First-principles data

Calculations on TaRh2Al in P4/mmm (on the lattice of WRh2Al) with WC+SOC yield a calculated bandgap of 0.00 eV.
Calculations on monoclinic CsGaTe$_2$ in C2/c (cell parameters taken from CsGaSe$_2$) with PBEsol (remark: doubtful) yield an average electronic part of the relative permittivity of 7.758 and a mean long-wavelength refractive index of 2.785.
With HSE06+D3(BJ), we obtain for monoclinic PtPdSe$_4$ in C2/m a calculated bandgap of 0.00 eV.
Calculations on monoclinic Ca$_5$B$_3$O$_9$F in Cm (+1.5% [010] uniaxial strain, lateral dimensions fixed) with PBEsol yield a lowest optical-branch frequency at the BZ center (negative for an imaginary mode) of 43.74 1/cm, an average electronic part of the relative permittivity of 2.974 and a mean long-wavelength refractive index of 1.725.
Calculations on monoclinic PbMg$_4$S$_3$Se$_2$ in C2/m with LDA yield a hole effective mass (harmonic mean over directions) of 0.415 m_0.
Calculations on trigonal In$_4$Al$_2$AsP$_5$ in P3m1 with HSE06 yield an electron band mass of 0.12 m_0.
Calculations on cubic Hf$_3$N$_4$ in I-43d with r²SCAN yield a lowest optical-branch frequency at the BZ center (negative for an imaginary mode) of 91.37 1/cm, an average electronic part of the relative permittivity of 10.08, a mean long-wavelength refractive index of 3.174 and a birefringence Δn (n$_e$ − n$_o$) of 0.000.
Calculations on tetragonal ScAlN$_2$ in I4$_1$/amd (-3% (110) biaxial strain) with r²SCAN yield a volume of 9.6 A^3/atom.
Calculations on tetragonal LaYCuZn in P4mm with r²SCAN yield a formation energy from the elements of -0.26 eV per atom.
With HSE06, we obtain for monoclinic Ca$_5$VO$_6$ in C2/m (+1% [010] uniaxial strain) (remark: not the ground state) a volume of 13.1 A^3/atom.
With PBEsol, we obtain for hexagonal Hf$_2$N$_2$Se in P6$_3$/mmc (remark: without LO-TO splitting) a top zone-centre optical mode of 624 1/cm.
Calculations on orthorhombic BaZnO$_2$ in Cmcm (ε$_{biax}$ = +3% in the (010) plane, all other strains zero) with PBEsol yield a strain-induced change in total energy of 17.05 meV/atom and a direction-averaged in-plane stress σ$_{ip}$ (positive for tension) of 5.895 GPa.
Calculations on cubic LaPdIn$_2$ in Fm-3m with LDA yield an incompressibility of 88 GPa.
Calculations on orthorhombic Ca$_2$Cu$_2$In in Immm (cell parameters taken from Ba$_2$Cu$_2$In) with r²SCAN (remark: without LO-TO splitting) yield a top zone-centre optical mode of 142 1/cm.
Calculations on tetragonal Cu$_6$TaVTe$_8$ in P-4m2 with PET-OMat-S (machine-learned potential) yield a formation energy from the elements of -0.26 eV per atom.
Calculations on tetragonal CaC$_2$ in P4$_2$/mnm with LDA yield a volume of 16.1 A^3/atom. Measurements on CaC2 (P-1) find a volume of 16.32 Å³/atom (diffraction).
With rMS-RPBEl, we obtain for tetragonal VTl$_2$F$_4$ in I4/mmm (ε$_{biax}$ = +2.4% in the (001) plane, all other strains zero) a total magnetic moment per atom of 0.43 μB/atom.
With r²SCAN, we obtain for rhombohedral LiAgTa$_2$O$_6$ in R3 a calculated density of 8.236 g/cm³, an average distance from each atom to its closest neighbor of 1.993 Å, a unit cell dimension a of 5.373 Å, a unit-cell edge length c of 13.86 Å, a mean separation ⟨d⟩ between lithium and its 6 closest neighbors of 2.227 Å and a mean separation ⟨d⟩ between silver and its 6 closest neighbors of 2.533 Å.
Calculations on monoclinic Cd$_2$Sn$_2$S$_3$Se in Cm with HSE06 yield a formation energy from the elements of -0.52 eV per atom.
With PBEsol, we obtain for tetragonal Ta$_2$Ru$_3$In in P4/mmm (remark: without LO-TO splitting) a top zone-centre optical mode of 223 1/cm.
Calculations on rhombohedral Sc$_3$Ga$_2$Al$_2$N$_7$ in R-3m with PET-OMat-S (machine-learned potential) yield a shear modulus (VRH average) of 141.5 GPa, an aggregate Young's modulus Y (VRH) of 347.0 GPa, a C$_{11}$ of 425.8 GPa, a C$_{12}$ of 123.8 GPa, a C$_{13}$ of 83.31 GPa and a C$_{33}$ of 469.5 GPa.
With r²SCAN, we obtain for rhombohedral Cd$_6$MgS$_7$ in R3m an incompressibility of 60 GPa.
With rVV10, we obtain for MoNi in Pmma a calculated bandgap of 0.00 eV.
Calculations on ottemannite Sn$_2$S$_3$ (ε$_{biax}$ = -1.5% in the (001) plane, all other strains zero) with HSE06 yield a calculated bandgap of 1.11 eV. Measurements on unstrained Sn2S3 (Pnma) find a band gap of 1.1 eV (single crystal, XPS and inverse photoemission).
Calculations on cubic TiMnRhGe in F-43m with r²SCAN yield an electron band mass of 3.03 m_0.
Calculations on Be2Hg4TeSe5 in Cm with HSE06 yield a nearest-neighbor distance averaged over Te atoms of 2.445 Å and a nearest-neighbor distance averaged over Se atoms of 2.233 Å.
With PBEsol, we obtain for Li2Sc2STe3 in C2 a S-wave velocity of the polycrystalline material of 1.295 km/s and a Debye temperature from elastic wave velocities of 140.9 K.
With rev-vdW-DF2, we obtain for triclinic CuAgAl$_2$C$_2$O$_2$Cl$_8$ in P1 (+1.5% [010] uniaxial strain) a calculated bandgap of 3.58 eV.
Calculations on Mg3AlGaSe6 in R3m (+3% uniaxial strain along [1-100], other dimensions held) with HSE06+D3(BJ) yield a calculated bandgap of 0.47 eV.
Calculations on trigonal W$_4$S$_5$Se$_3$ in P3m1 with r2SCAN+D3(BJ) (remark: without LO-TO splitting) yield a top zone-centre optical mode of 436 1/cm.
Calculations on trigonal NbWMo$_4$ in P3m1 with r²SCAN yield a ρλ along the c-axis of 7.401 10⁻¹⁶ Ω m².
Calculations on tetragonal Ga$_2$AlNP$_2$ in I-4m2 with r²SCAN yield a formation energy from the elements of -0.44 eV per atom.